| Formula | Symmetry | System | Method | Remark | Net moment [μB per atom] | measured |
|---|---|---|---|---|---|---|
| WV<sub>3</sub>O<sub>8</sub> | No. 65 | - | LDA | - | 0.40 | - |
| CoPtPdCu | F-43m | - | SCAN+rVV10 | - | 0.64 | - |
| Y<sub>2</sub>Mo<sub>2</sub>O<sub>7</sub> | No. 227 | pressure: 10 GPa | r²SCAN | - | 0.36 | - |
| NaV<sub>2</sub>S<sub>2</sub>O | No. 123 | - | r²SCAN | - | 0.00 | - |
| Mn<sub>4</sub>FeRu<sub>3</sub>Ni<sub>4</sub>Sn<sub>4</sub> | No. 215 | - | r²SCAN | - | 1.26 | - |
| Ti<sub>2</sub>NbCu<sub>6</sub>Al<sub>3</sub> | No. 123 | under biaxial strain of -1.5% in the (001) plane | r²SCAN | - | 0.16 | - |
| ErCoC | No. 131 | under uniaxial strain of +1.6% in the [100] direction, other dimensions fixed | HSE06 | - | 1.58 | - |
| BaFeSbO<sub>6</sub> | No. 149 | ferromagnetically ordered | HSE06 | - | 0.33 | - |
| Fe3CoPt4Ni4 | Pmm2 | +5.4% shear strain between [001] and [100] | PBEsol | - | 1.21 | - |
| Co<sub>2</sub>Pt<sub>2</sub>PdNi | No. 99 | under biaxial strain of -1.5% in the (001) plane | PBEsol | - | 0.90 | - |
| ZrV2S4 | Cm | - | PBEsol | - | 0.08 | - |
| GdPd<sub>2</sub>Ga<sub>3</sub> | No. 191 | lattice parameters set to GdPd<sub>2</sub>Al<sub>3</sub> values | rVV10+U | - | 1.21 | - |
| murdochite-type Mg<sub>6</sub>MnO<sub>8</sub> | - | - | PBEsol+SOC | - | 0.20 | - |
| Sr<sub>3</sub>Fe<sub>2</sub>O<sub>4</sub>I<sub>2</sub> | No. 139 | - | LDA | - | 0.61 | - |
| Mo<sub>2</sub>Re<sub>2</sub>S<sub>3</sub>Te<sub>5</sub> | No. 156 | - | HSE06 | - | 0.11 | - |
| Pb<sub>2</sub>CoSbO<sub>6</sub> | No. 225 | - | M06-SX | doubtful: the cells may be in different spin or electronic states, so their differences needn't come from the stated change | 0.40 | - |
| RhCo<sub>6</sub>Pt | No. 187 | - | PBEsol | - | 1.40 | - |
| Cd<sub>3</sub>MnS<sub>3</sub>Se | No. 123 | - | HSE06 | not the ground state | 0.62 | - |
| Cr<sub>3</sub>Al<sub>2</sub>Ga<sub>2</sub> | No. 65 | - | r²SCAN | - | 1.27 | - |
| MnNiAl<sub>2</sub> | No. 123 | - | HSE12 | - | 0.97 | Ni0.5Mn0.5Al (alloy, Pm-3m): saturation moment per atom = 0.385 μB (4 K, vibrating sample magnetometry) |
| AgMn<sub>2</sub>GaTe<sub>4</sub> | No. 121 | lattice parameters set to AgCd<sub>2</sub>GaTe<sub>4</sub> values | PBEsol | - | 1.24 | - |
| RbGdTe<sub>2</sub> | No. 166 | - | M05-2X | - | 1.75 | - |
| VCu<sub>7</sub> | No. 225 | - | r²SCAN | - | 0.38 | - |
| Cr<sub>3</sub>WTi<sub>2</sub>C<sub>6</sub> | No. 12 | -4.5% axial strain in the [010] direction | AM05 | - | 0.23 | - |
| Cr<sub>3</sub>Co | No. 223 | -0.8% axial strain in the [001] direction | HSE06 | - | 0.74 | - |
| Pt<sub>3</sub>Ni<sub>4</sub>Cu | No. 139 | pressure: 5 GPa | rMS-RPBEl | - | 0.47 | - |
| Mn3FeZn2Al2 | Fmmm | - | AM05 | - | 1.21 | - |
| Ta<sub>3</sub>MoO<sub>8</sub> | No. 139 | - | PBEsol | - | 0.34 | - |
| W<sub>2</sub>VSnS<sub>8</sub> | No. 44 | ε<sub>biax</sub> = -2.25% in the (010) plane, all other strains zero | r2SCAN+D3(BJ) | - | 0.11 | - |
| VFe<sub>2</sub>B<sub>4</sub> | No. 71 | - | r²SCAN | - | 0.41 | - |
| TaWCo3Cu | R3m | - | r²SCAN | - | 1.07 | - |
| FeCoPtNi | No. 47 | - | PBEsol+SOC | - | 1.36 | FeCoPtNi (alloy, Fm-3m): saturation moment per atom = 1.452 μB (50 K, isothermal magnetization) |